DFT-PBE run on ZrHf₅N₆ (P31m), neutral Hf vacancy (V_Hf) (site 2 of 2), 36-atom host supercell finished: mean outward shift of the defect site's first shell of neighbours = 0.105 Å, largest shift of a host atom = 0.108 Å
DFT-r2SCAN run on AlGaAs₂ (P3m1), (112̄0) face, 10.0 Å thick layer (remark: doubtful: it includes the strain energy of another functional's geometry) finished: surface energy = 0.71 J/m2
r2SCAN+D3(BJ) run on AlLiPI (R3m), (112̄0) face, 6.3 Å thick layer (remark: doubtful: the cells may differ in a second way, such as a distortion that only some of them made, so their differences needn't come from the stated change) finished: electron affinity = 3.31 eV
WC run on Ti2CN (R-3m), (11-20) surface, 7.6 Å film finished: density of states within about 0.2 eV of the Fermi level = 0.347 states/eV per atom
DFT-PBEsol run on InY₄N₅ (Immm) finished: calculated smallest direct gap = 0.798 eV
DFT-PBE run on CsAuIBr2 (Fmmm) finished: volume = 39.9 Å³/atom
DFT-r2SCAN run on NiCoFe₂ (Pmmm), (110) face, 4.0 Å thick layer finished: density of states within about 0.2 eV of the Fermi level = 0.739 states/eV per atom, spin polarisation near the Fermi level = -65.12 %, largest spin moment on one atom = 3.064 μB
GFN1-xTB (tight binding) run on Si₄Ge₃Sn (P1) finished: calculated gap between filled and empty levels = 0.148 eV
revPBE+D3(BJ) run on GaNaSi₂O₆ clinopyroxene (remark: doubtful: it includes the strain energy of another functional's geometry) finished: energy of formation = -2.38 eV/atom
DFT-r2SCAN run on VNbO₅ (Cm) finished: volume = 13.1 Å³/atom
DFT-PBEsol run on WNb (Cmmm), (010) face, 9.0 Å thick layer finished: work function = 4.70 eV
DFT-PBEsol run on C (Fd3̄m) finished: longitudinal speed of sound in a polycrystal = 18.02 km/s, transverse speed of sound in a polycrystal = 12.18 km/s, elastic Debye temperature = 2227 K; vs measured: longitudinal speed of sound = 18000 m/s (diamond), transverse speed of sound = 12.8 km/s (diamond), Debye temperature = 1850 K (diamond, CVD diamond)
DFT-PBEsol run on LuF₃ (P3̄c1), (0001) face, 6.8 Å thick layer finished: mean distance to the nearest neighbour = 2.239 Å, distance between the film's outermost nuclei = 5.712 Å, shortest distance between two atoms = 2.191 Å
DFT-PBE run on BiNi₂Y₂Sb (R3m), (112̄0) face, 9.1 Å thick layer finished: mean distance to the nearest neighbour = 2.658 Å, distance between the film's outermost nuclei = 7.257 Å, shortest distance between two atoms = 2.566 Å
PBE+D3(BJ) run on P4Te3 (R-3m), neutral P vacancy (6-fold site), 28-atom cell, Te-rich finished: defect formation energy = -0.14 eV
PET-MAD-S 1.6 (machine-learned potential) run on TiWO₄ (Pmma), (100) face, 7.9 Å thick layer finished: surface energy = 1.20 J/m2
optB88-vdW run on IrTe2 (P-3m1), (10-10) surface, 3.4 Å film finished: work function = 5.23 eV; vs measured: IrTe2 (P-3m1): work function = 5.3 eV (single crystal, (001) face, 298 K, photoemission secondary-electron edge)
DFT-PBE run on full-Heusler SnMnNi₂ finished: density of states within about 0.4 eV of the Fermi level = 0.661 states/eV per atom, spin polarisation near the Fermi level = -29.35 %, largest spin moment on one atom = 3.586 μB
DFT-r2SCAN run on CaSrC₂As₄ (Pmmm), substitutional La impurity at the Sr site (La_Sr), site fraction 1/4 finished: density of states within about 0.4 eV of the Fermi level = 0.208 states/eV per atom
DFT-PBEsol run on IrRu (P6̄m2), (112̄0) face, 6.8 Å thick layer finished: mean distance to the nearest neighbour = 2.576 Å, distance between the film's outermost nuclei = 5.149 Å, shortest distance between two atoms = 2.572 Å
DFT-PBEsol run on CuAgS (Pnma), (010) face, 5.9 Å thick layer finished: surface energy = 0.35 J/m2
optB88-vdW run on α-SnO (P4/nmm), Sb substituting for Sn, 25% Sb finished: density of states within about 0.4 eV of the Fermi level = 0.201 states/eV per atom
HSE06+D3(BJ) run on AlZnScO₄ (R3m), neutral O vacancy (V_O) (next to 3 Sc and 1 Zn), -3% biaxial strain in the (0001) plane of the ordered structure, 28-atom supercell finished: calculated widest gap near the Fermi level = 3.236 eV, calculated gap between filled and empty levels = 3.236 eV
DFT-PBE run on ScLaO₃ (P2₁/m) finished: mean electronic relative permittivity = 4.136, long-wavelength refractive index (mean over directions) = 2.034; vs measured: ScLaO3 (Pnma): refractive index = 2.11 (film, ellipsometry at 400 nm)
DFT-PBEsol run on ZrHfO₄ (Pc), neutral Zr vacancy (V_Zr), 24-atom host supercell (remark: doubtful) finished: net spin moment of the cell = 0.374 μB, largest spin moment on one atom = 0.093 μB
DFT (LDA) run on CuSnO₂ (P4mm), 2D slab, layer count 1 (remark: doubtful) finished: density of states within about 0.2 eV of the Fermi level = 0.248 states/eV per atom
DFT-PBEsol run on hexagonal-diamond Ge, (101̄0) face, 6.9-Å-thick slab passivated with hydrogen finished: ionization energy = 4.44 eV
DFT-r2SCAN run on MnCaLi₃N₃ (R3̄), substitutional Sb impurity at the Ca site (Sb_Ca), site fraction 1/4 finished: net spin moment of the cell = 1 μB, largest spin moment on one atom = 2.884 μB
DFT-PBEsol run on MoN (I4/mmm), (110) surface, 8.0 Å film finished: density of states within about 0.2 eV of the Fermi level = 0.510 states/eV per atom
DFT-PBE run on fluorite-type NiSi₂, (111) face, 9.3 Å thick layer finished: work function = 4.49 eV; vs measured: NiSi2 (Fm-3m): work function = 5.03 eV
rev-vdW-DF2 run on GeSb₂STe₃ (R3m), substitutional Cd impurity at the Sb site (Cd_Sb) (next to 6 Te), site fraction 1/8 finished: lattice constant a = 4.166 Å, lattice constant c = 39.92 Å, mean distance from the doped site to its 6 nearest neighbours = 3.050 Å, change in volume per atom = -0.951 %
r2SCAN+D3(BJ) run on Sn₂Hf₂S₃Se₅ (Pm), neutral S vacancy (V_S) (site 2 of 3), 24-atom host supercell finished: mean outward shift of the defect site's first shell of neighbours = 0.077 Å, largest shift of a host atom = 0.450 Å